Calculated properties

At the HSE level, TaNbCo3Cu (R3m) (-1.5% biaxial strain in the (0001) plane) (remark: without LO-TO splitting) shows a highest optical phonon frequency at Γ of 419 1/cm. According to HSE, triclinic CaGe$_2$O$_5$ (P$\bar{1}$) (remark: without LO-TO splitting) has a highest optical phonon frequency at Γ of 887 1/cm. At the GGA-PBEsol level, monoclinic BiIn$_2$LaTe$_4$ (P2/m) (+3.6% equibiaxial strain in (001)) (remark: without LO-TO splitting) shows a highest optical phonon frequency at Γ of 125 1/cm. At the r²SCAN level, monoclinic In$_2$Ge$_2$ScGaTe$_6$ (C2) (remark: without LO-TO splitting) shows a highest optical phonon frequency at Γ of 195 1/cm. At the PET-OMat-S (machine-learned potential) level, rhombohedral Pd$_3$Ca$_2$Si (R$\bar{3}$m) (+2% equibiaxial strain in (11$\bar{2}$0)) (remark: without LO-TO splitting) shows a highest optical phonon frequency at Γ of 238 1/cm. According to GGA-PBEsol, cubic NaRbS (F$\bar{4}$3m) (remark: without LO-TO splitting) has a highest optical phonon frequency at Γ of 169 1/cm. According to AM05, LiO (P42/mnm) (-1.6% uniaxial strain along [100]) (remark: without LO-TO splitting) has a highest optical phonon frequency at Γ of 863 1/cm. Measurements on unstrained LiO (P63/mmc) find a highest zone-centre phonon of 790 cm⁻¹ (powder, Raman). At the GGA-PBEsol level, trigonal WTa$_5$ (P$\bar{3}$m1) (external pressure of 16 GPa) (remark: without LO-TO splitting) shows a highest optical phonon frequency at Γ of 201 1/cm. At the HSE level, monoclinic Sr$_6$S$_5$Te (C2/m) (remark: without LO-TO splitting) shows a highest optical phonon frequency at Γ of 244 1/cm. According to SevenNet-0 (machine-learned potential), rhombohedral In$_3$BP$_3$As (R3m) (remark: without LO-TO splitting) has a highest optical phonon frequency at Γ of 562 1/cm. According to GGA-PBEsol, triclinic GaAl$_3$O$_4$ (P1) (uniaxial strain ε = -1.2% along [001]) (remark: without LO-TO splitting) has a highest optical phonon frequency at Γ of 740 1/cm. According to PET-OMat-S+D3(BJ) (machine-learned potential), cuprite Cu$_2$O (strained +1.5% in shear between [110] and [001]) (remark: without LO-TO splitting) has a highest optical phonon frequency at Γ of 661 1/cm. As measured, unstrained Cu2O (cuprite, Pn-3m) has a highest zone-centre phonon of 605 cm⁻¹ (single crystal, infrared reflectance with Kramers-Kronig transformation). At the r²SCAN level, tetragonal B$_2$PAs (I$\bar{4}$2d) (uniaxial strain ε = -1.5% along [110]) (remark: without LO-TO splitting) shows a highest optical phonon frequency at Γ of 801 1/cm. At the GGA-PBEsol level, rhombohedral SrBaTe$_2$ (R3m) (remark: without LO-TO splitting) shows a highest optical phonon frequency at Γ of 142 1/cm. At the GGA-PBEsol level, Bi2In2S5O (P1) (remark: without LO-TO splitting) shows a highest optical phonon frequency at Γ of 463 1/cm. According to PET-OMAD-S (machine-learned potential), tetragonal LaTeBr (P4/nmm) (remark: without LO-TO splitting) has a highest optical phonon frequency at Γ of 152 1/cm. According to LDA, cubic Zn$_2$AgZr (Fm$\bar{3}$m) (remark: without LO-TO splitting) has a highest optical phonon frequency at Γ of 220 1/cm. According to EAM (force field), tetragonal CuAuAg$_2$ (P4/mmm) (remark: without LO-TO splitting) has a highest optical phonon frequency at Γ of 192 1/cm. At the HSE level, cubic PbFeMn$_2$ (F$\bar{4}$3m) (remark: not the ground state; without LO-TO splitting) shows a highest optical phonon frequency at Γ of 164 1/cm. According to PET-OMAD-S (machine-learned potential), LaRhGa3 (I4mm) (on the lattice of LaRhSi3) (remark: without LO-TO splitting) has a highest optical phonon frequency at Γ of 305 1/cm. According to r²SCAN, B2NP (P-4m2) (at 4 GPa) (remark: without LO-TO splitting) has a highest optical phonon frequency at Γ of 1003 1/cm. According to r²SCAN, hexagonal YSeF (P6$_3$mc) (in the unit cell of BiSeF) (remark: without LO-TO splitting) has a highest optical phonon frequency at Γ of 290 1/cm. According to r²SCAN, trigonal SnSi$_5$C$_6$ (P3m1) (remark: without LO-TO splitting) has a highest optical phonon frequency at Γ of 943 1/cm. According to GGA-PBEsol, rhombohedral GaIn$_3$P$_3$Sb (R3m) (uniaxial strain ε = +3% along [1$\bar{1}$00]) (remark: without LO-TO splitting) has a highest optical phonon frequency at Γ of 343 1/cm.